Computed values

According to DFT (LDA), IrCuAl2 in P63mc has a V/N of 14.1 Å³/atom.
Measurements on SnTe (Fm-3m) find a volume of 31.55 Å³/atom (diffraction). At the r²SCAN+rVV10 level, SnTe in Cmcm shows a V/N of 37.9 Å³/atom.
At the GFN1-xTB (tight binding) level, Mo4S5Se3 in Cm (remark: doubtful: it relaxed to a cell whose proportions differ from the given one's by over 8%) shows a V/N of 18.7 Å³/atom.
At the hybrid DFT (HSE06) level, tetragonal Tl2PBi in No. 122 shows a V/N of 33.4 Å³/atom.
According to PET-OMat-S+D3(BJ) (machine-learned potential), rhombohedral indium(II) selenide (at 1.5 GPa) has a V/N of 27.9 Å³/atom.
At the DFT-PBEsol level, monoclinic InGaAl2Sb4 in No. 8 shows a V/N of 30.3 Å³/atom.
At the PET-OMat-S (machine-learned potential) level, orthorhombic Al3PSb2 in No. 25 shows a V/N of 26.7 Å³/atom.
Experiment gives Bi (R-3m) a volume of 35.38 Å³/atom (diffraction). At the MACE-MPA-0 (machine-learned potential) level, rhombohedral elemental bismuth in No. 166 shows a V/N of 37.0 Å³/atom.
At the DFT (LDA) level, cubic CH4 (methane) in No. 217 shows a V/N of 7.7 Å³/atom.
At the DFT-PBEsol level, tetragonal Al2Pd3Zn in No. 123 shows a V/N of 14.0 Å³/atom.
According to HSE12, monoclinic La3P2 in No. 12 has a V/N of 32.1 Å³/atom.
According to DFT (r2SCAN), trigonal Ba3STe2 in No. 164 has a V/N of 40.1 Å³/atom.